Simulation summary

Crystal & Space group & System & measured & Functional & Remark & Result \\
\hline
Ni5Zn3Ga2 & C2/m & - & - & r2SCAN & - & total magnetic moment per atom 0.00 μB/atom \\
SiO2 & No. 221 & - & - & r2SCAN & - & hole self-trapping energy 0.70 eV; energy of the self-trapped hole level above the valence band maximum 2.00 eV \\
wurtzite BeS & No. 186 & - & BeS (ZnS type, F-43m): density 2.36 g/cm³ & HSE06+D3 & - & calculated direct band gap 6.25 eV; mass density 2.47 g/cm^3; E_hull (compound itself excluded from the hull) 8 meV/atom \\
Ni2PtCu2Al5 & No. 166 & - & - & r2SCAN & - & average volume per atom 12.8 Å³ per atom \\
BaScSiO4F & C2/c & - & - & r2SCAN & - & total magnetic moment per atom 0.00 μB/atom \\
NiThO & No. 63 & - & - & PBEsol & - & bulk modulus B0 122 GPa \\
Zr2FeNiSb2(110) & No. 122 & - & - & HSE06, as a correction to r2SCAN+rVV10 & - & ionisation energy (IE) of the most stable crystal face calculated with HSE06 4.20 eV; electron affinity χ calculated with HSE06 3.25 eV \\
Ni15MnO16 & No. 71 & - & - & r2SCAN+U & - & heat of formation -1.28 eV/atom \\
AlTi3O8 & P2/m & - & - & r2SCAN+U & - & mass density 4.07 g/cm^3; E_hull (compound itself excluded from the hull) 96 meV/atom; DOS(EF) 0.30 per eV per atom \\
AlRuO4 & No. 14 & - & - & r2SCAN & - & average volume per atom 9.8 Å³ per atom \\
V2O5 & No. 12 & - & V2O5 (Pmmn): formation enthalpy -373 kcal/mol (298 K) & r2SCAN+D4 & - & heat of formation -2.46 eV/atom \\
Ca3Mg5F16(410) & No. 13 & - & - & r2SCAN+rVV10 & - & surface formation energy 0.89 J/m² \\
MnNiAl2 & No. 166 & - & - & r2SCAN & - & heat of formation -0.45 eV/atom \\
Zr6Ni7Sn6 & No. 21 & temperature: 1200 & - & PET-OMat, by classical dynamics at 300 K & - & linear expansion coefficient α at 300 K from uMLIP molecular dynamics 11.1 10⁻⁶/K \\
ScB3C3 & No. 193 & - & - & r2SCAN & - & mass density 2.62 g/cm^3; E_hull (compound itself excluded from the hull) 61 meV/atom; cohesive energy 6.83 eV/atom; DOS(EF) 0.02 per eV per atom \\
CoZn & No. 141 & - & - & r2SCAN & the magnetic order is undecided & total magnetic moment per atom 0.78 μB/atom \\
Zr12Sn2TcSiO32 & No. 42 & - & - & PBE0 & the magnetic order is undecided & total magnetic moment per atom 0.06 μB/atom \\
Ni6GaSi & No. 123 & - & - & r2SCAN & - & total magnetic moment per atom 0.16 μB/atom \\
TaW6N8 & No. 194 & - & - & r2SCAN & - & bulk modulus B0 353 GPa \\
Al2SeO6(100) & No. 136 & - & - & r2SCAN & - & E_vac − E_VBM 8.30 eV \\
Cs6Pb5GaBr18 & P-1 & (101) surface & - & r2SCAN+rVV10 & perhaps lowered by a distortion & surface formation energy 0.20 J/m² \\
Ni2RuRe3O12 & No. 65 & - & - & r2SCAN & - & heat of formation -1.51 eV/atom \\
HgBeF4 & I41/amd & - & - & HSE06 & - & calculated direct band gap 5.19 eV; calculated band gap with SOC 4.93 eV \\
ScNi3 & No. 166 & - & - & r2SCAN & - & average volume per atom 12.9 Å³ per atom \\
PbHf4SnN3 & R3m & - & - & r2SCAN & - & mass density 11.98 g/cm^3; E_hull (compound itself excluded from the hull) 108 meV/atom; cohesive energy 6.36 eV/atom; DOS(EF) 0.31 per eV per atom \\
Nb2Fe9Ni3P7 & No. 174 & - & - & r2SCAN & - & average volume per atom 11.5 Å³ per atom \\
Zr2TaWC4 & No. 166 & - & - & r2SCAN & - & shear modulus 207 GPa; Young's modulus (Y) 502 GPa \\
K2HfGeO5 & P4/nmm & - & - & r2SCAN & - & mass density 4.78 g/cm^3; E_hull (compound itself excluded from the hull) 64 meV/atom; cohesive energy 5.40 eV/atom \\
MgBeSi2O3N2 & No. 194 & - & - & r2SCAN & - & average volume per atom 9.7 Å³ per atom \\
TcSi & No. 221 & - & TcSi (P213): density 7.848 g/cm³ (X-ray) & r2SCAN & - & mass density 8.18 g/cm^3; cohesive energy 5.89 eV/atom; DOS(EF) 0.626 per eV per atom \\
Cu3Al7O12 & No. 162 & - & - & r2SCAN & - & mass density 4.55 g/cm^3; E_hull (compound itself excluded from the hull) 64 meV/atom; cohesive energy 5.91 eV/atom \\
IrGa & No. 12 & - & IrGa (Pm-3m): volume 13.55 Å³/atom (diffraction) & r2SCAN & - & average volume per atom 14.0 Å³ per atom \\